Simulation summary

Q: What does GGA-PBEsol give for trigonal Te (P3121)?
A: The volume per atom is 31.7 Å³ per atom.
In the lab, it shows a volume of 33.77 Å³/atom (diffraction).